DFT results

[MS2] ThO2 in Fm-3m: incompressibility = 204 GPa; vs observed: bulk modulus = 193 GPa (fluorite)
[r2SCANh] cesium iodate (CsIO₃) in R3m, r²SCAN-relaxed geometry: calculated smallest direct gap = 4.20 eV; vs observed: band gap = 4.2 eV (powder)
[r2SCAN0] yttrium chloride (YCl₃) in C2/m: formation energy = -2.7 eV atom⁻¹; vs observed: formation enthalpy = -234.8 kcal/mol (298 K, solution calorimetry)
[HSEsol] C11b tungsten disilicide: lattice constant a = 3.189 Å, c = 7.768 Å; vs observed: a = 3.211, c = 7.829 Å (C11, tetragonal)